DFT-r2SCAN run on Ba1 Co2 Ge2 (space group I4/mmm) finished: volume = 20.2 Å³/atom
DFT-r2SCAN run on Ba3 O8 (space group P-1) finished: volume = 17.0 Å³/atom
DFT-r2SCAN run on Cs2 Li2 S4 Zr1 (space group P42/mcm) finished: volume = 29.1 Å³/atom
r²SCAN+U run on vanadyl pyrophosphate ((VO)2P2O7) (space group Pbcn) finished: volume = 11.4 Å³/atom [experiment: (VO)2P2O7 (Pca21): volume = 11.83 Å³/atom (diffraction)]